When MoIrGeSi in No. 65 is calculated with PBEsol, the bulk modulus is 237 GPa. When GeSi7 in P-43m (+2.4% uniaxial strain along [111], other dimensions held) is calculated with B1WC, the calculated band gap is 1.00 eV. When CaWS4 in No. 88 is calculated with LDA, the volume is 22.5 Å³/atom. When β-TaNO in P21/c (+2% biaxial strain in the (001) plane, other dimensions held) is calculated with PBEsol (remark: without LO-TO splitting), the highest zone-center phonon is 779 cm-1. When unstrained TaNO (P21/c) is measured, the highest zone-centre phonon is 835 cm⁻¹ (powder, Raman at ambient conditions). When LaAl2Sb in P4/mmm (on the lattice of LaSn2Sb) is calculated with r2SCAN, the density of states within about 0.2 eV of the Fermi level is 0.564 states/eV per atom and the mean Fermi velocity is 7.132 10⁵ m/s. When ZnAl2SnAs4 in No. 121 is calculated with r²SCAN+SOC, the volume is 24.0 Å³/atom. When AgCu in No. 166 (on the lattice of PtCu) is calculated with AM05, the resistivity times mean free path, ρλ (in the basal plane) is 7.239 10⁻¹⁶ Ω m² and the resistivity times mean free path, ρλ (along c) is 7.589 10⁻¹⁶ Ω m². When MoNiCuAl in F-43m is calculated with EAM (force field) (remark: without LO-TO splitting), the highest zone-center phonon is 268 cm-1.